First-principles data

compound & symmetry & system & functional & remark & computed bandgap energy [eV] & measured \\
\hline
α-anhydrous magnesium sulfate & - & - & hybrid DFT (HSE06) & - & 7.87 & - \\
cubic zinc monosulfide & - & uniaxial ε_[001] = +2%, ε_⊥ = 0 & vdW-DF3-opt1 & - & 1.89 & unstrained ZnS (β, F-43m): band gap 3.6 eV (0 K) \\
tetragonal LiNaK₂S₂ & P4̄m2 & - & hybrid DFT (HSE06) & - & 3.98 & - \\
rhombohedral BiTaNa₂O₆ & R3 & -0.8% (101̄0) biaxial strain & hybrid DFT (HSE06) & - & 2.79 & - \\
monoclinic discandium trisulfide & C2/c & - & evGW0@r²SCAN & - & 2.69 & Sc2S3 (Fddd): band gap 2.8 eV \\
WC-type molybdenum mononitride & - & - & AM05 & - & 0.00 & MoN (hexagonal, ordered, P63mc): band gap 0 eV (a metal, no gap) \\
orthorhombic BiZnTe & Pmn2₁ & with the lattice vectors of NiBiTe & hybrid DFT (HSE06) & - & 0.00 & - \\
monoclinic ZnBa₂O₂I₂ & C2/m & with the lattice vectors of Sr₂ZnO₂I₂ & PBEsol+D3(BJ) & - & 3.56 & - \\
orthorhombic NbRuCN & Amm2 & with the lattice vectors of RuMoCN & HISS & - & 0.00 & - \\
SrMgAg2Zn2 & P-3m1 & - & HSE03 & - & 0.00 & - \\
YAlF6 & Fm-3m & +1.5% biaxial strain in the (001) plane & BLYP & - & 7.13 & - \\
tetragonal LiH₄WNS₄ & I4̄ & - & HSE06+D3 & - & 2.79 & - \\
trigonal Zn₂BeSeS₂ & P3m1 & - & DFT (r2SCAN) & - & 2.67 & - \\
orthorhombic Al₂GaSb₃ & Cmc2₁ & - & DFT (r2SCAN) & - & 0.97 & - \\
orthorhombic NiZr₃N & Cmcm & - & optPBE-vdW & - & 0.00 & - \\
Pt10CuNi & Imm2 & - & DFT (r2SCAN) & - & 0.00 & - \\
tetragonal AlBP₂ & P4̄m2 & -1% (001) biaxial strain & B3LYP & - & 1.94 & - \\
orthorhombic NiPtIrTi & Pmmm & - & r²SCAN+SOC & - & 0.00 & - \\
trigonal B₄N₂PAs & P3m1 & external pressure of 3 GPa & hybrid DFT (HSE06) & doubtful & 0.27 & - \\
monoclinic Hg₂Mg₂Te₃Se & Cm & - & TASK & - & 1.51 & - \\
trigonal Hf₂NaN₃ & P3̄m1 & +0.5% (0001) biaxial strain & M06 & - & 3.81 & - \\
InGaN2 & I-42d & -0.5% biaxial strain in the (001) plane & DFT (LDA) & - & 0.48 & In0.5Ga0.5N (alloy, wurtzite, P63mc): band gap 1.75 eV (film, 295 K, optical absorption) \\
trigonal Zn₂MgO₃ & P3m1 & external pressure of 15 GPa & DFT (PBEsol) & - & 1.36 & Zn2MgO3 (alloy, P63mc): band gap 3.99 eV (film, optical transmission) \\
rhombohedral Al₅P₃BiSb & R3m & - & HISS & - & 0.43 & - \\